| Formula | Symmetry | Method | Remark | Volume [Å³/atom] | expt. |
|---|---|---|---|---|---|
| NiCu2Sn4 | C2/m | r2SCAN+rVV10 | - | 19 | - |
| Sc3PdNi2 | P4/mmm | DFT (PBEsol) | - | 16 | - |
| monoclinic BiBaO3 | C2/m | MACE-MPA-0 (machine-learned potential) | - | 17 | volume = 16.42 Å³/atom (diffraction) |
| Li2SiS3 | Imm2 | r2SCAN meta-GGA | - | 19 | - |
| Mn2FeCo | Cm | r2SCAN meta-GGA | - | 10 | - |
| MgZn2-type EuMg2 | - | PET-OMat-S (machine-learned potential) | - | 29 | volume = 30.59 Å³/atom (diffraction) |
| ordered MoAs0.25P0.75 | Pm | DFT (PBEsol) | - | 15 | - |
| ordered Mo1.5W0.5S3 | Pm | SevenNet-l3i5 (machine-learned potential) | - | 17 | - |
| Ni2TiSi6 | P-3m1 | PET-OMat-S (machine-learned potential) | - | 14 | - |
| MnSc2C2 | C2/m | MACE-MPA-0 (machine-learned potential) | - | 13 | - |
| Ir3ZrMg2 | Cmmm | r2SCAN meta-GGA | - | 16 | - |
| ordered Al0.5In0.5N | P4/mmm | rSCAN | - | 11 | - |
| Cu3SrSi2 | P63/mmc | PET-MAD-S 1.6 (machine-learned potential) | - | 17 | - |
| Ag3CuZr2Si4 | C222 | DFT (PBEsol) | doubtful: it relaxed to a cell whose proportions differ from the given one's by over 8% | 16 | - |
| CoVSi | P63mc | DFT (PBEsol) | - | 12 | CoVSi (Pnma): volume = 12.23 Å³/atom (293 K, diffraction) |
| Mn9Si2Ge | P-3m1 | r2SCAN+rVV10 | - | 13 | - |
| Bi2Sb2SeTe5 | Imm2 | SevenNet-0 (machine-learned potential) | - | 33 | - |
| PbAt2 | Cmc21 | BEEF-vdW | - | 51 | - |
| Cu3NiLa3 | C2/m | DFT (PBEsol) | - | 22 | - |
| BaSI | C2/m | r2SCAN meta-GGA | - | 37 | - |
| MoTi2SeTe5 | Cm | r2SCAN+rVV10 | - | 26 | - |
| Ir3Cr | P63/mmc | DFT (PBEsol) | - | 13 | - |
| Ti2Ge | I4/mmm | r2SCAN+SOC | - | 16 | - |
| HgCd3Sn4S8 | P-3m1 | DFT (PBEsol) | - | 24 | - |